First-principles data

Ba2YCu5S6 [C2/m] (+1.5% biaxial strain in the (100) plane) was studied in GGA-PBEsol, where its directionally averaged hole effective mass (harmonic mean) equals 0.756 m₀.

K2NaGaAs2 [Ibam] was studied in GGA-PBEsol (remark: doubtful), where its directionally averaged hole effective mass (harmonic mean) equals 0.350 m₀.

bismuth oxyselenide (Bi2O2Se) [No. 139] was studied in MACE-MPA-0+D3(BJ) (machine-learned potential), where its V/N equals 18.5 A^3/atom. As measured, Bi2O2Se (I4/mmm) has a volume of 18.49 Å³/atom (diffraction).

Within rev-vdW-DF2, tetragonal yttrium oxychloride (+3% biaxial strain in the (001) plane, other dimensions held) is found to have an effective mass of electrons of 0.89 m₀.

Within MS2, Al1 Lu1 O3 [No. 156] (remark: doubtful: it includes the strain energy of another functional's geometry) is found to have an enthalpy of formation of -3.05 eV per atom.

WMoSeSTe2 [P3m1] (+1.6% uniaxial strain along [11-20]) was studied in rev-vdW-DF2, where its directionally averaged hole effective mass (harmonic mean) equals 1.024 m₀, its energy relative to the unstrained structure equals 2.509 meV per atom and its σ (uniaxial, tension positive) equals 2.324 GPa.

Within GGA-PBEsol, Co2 K1 Mg9 [No. 191] (remark: doubtful) is found to have a V/N of 23.4 A^3/atom.

C2 Ge4 Si5 Sn1 [No. 6] (-1.5% biaxial strain in the (001) plane, other dimensions held) was studied in GGA-PBEsol, where its avg. in-plane stress (+ = tension) equals -3.386 GPa.

zinc-blende silicon carbide was studied in GGA-PBEsol, where its energy difference ΔE with respect to the P3m1 phase equals 0.64 meV per atom.

inverse perovskite Ca3SnO (+3.6% shear strain between [001] and [110]) was studied in HSEsol, where its calculated band gap equals 0.33 eV.

Mn2 O7 Ta2 [No. 227] (spins alternating (001) planes) was studied in HSE, where its net magnetization equals 0.00 Bohr magnetons per atom.

Al4 As5 B2 P1 [No. 8] was studied in GGA-PBEsol (remark: doubtful: the gap is so narrow that the bands may be inverted), where its effective mass of electrons equals 0.29 m₀.

Ag1 Au1 Ni4 Sn4 [No. 6] was studied in LDA, where its D_calc equals 10.46 g/cm³, its mean distance to the closest neighbouring atom equals 2.540 angstrom, its lattice parameter along the a axis equals 5.243 angstrom, its b lattice parameter equals 4.225 angstrom, its c equals 7.267 angstrom and its lattice angle β of the conventional cell equals 90.09 deg.

Within GGA-PBEsol, Ge2 Ni1 Pd1 [No. 31] is found to have a V/N of 14.6 A^3/atom.

Within GGA-PBE, Cl1 Cs1 O3 [No. 31] (+1.5% biaxial strain in the (100) plane) is found to have an energy relative to the unstrained structure of 0.022 meV per atom and an avg. in-plane stress (+ = tension) of 0.191 GPa.

Fe3N [P6322] (+1% biaxial strain in the (11-20) plane) was studied in GGA-PBEsol, where its lattice parameter along the a axis equals 4.602 angstrom, its c equals 4.306 angstrom, its D_calc equals 7.708 g/cm³, its mean distance to the closest neighbouring atom equals 1.877 angstrom, its min. Fe–1NN distance equals 1.874 angstrom and its distance from iron to the furthest atom in its first coordination sphere equals 1.887 angstrom. Experimentally, unstrained Fe3N (P6322) has a = 4.716, c = 4.394 Å (diffraction) and a density of 7.36 g/cm³.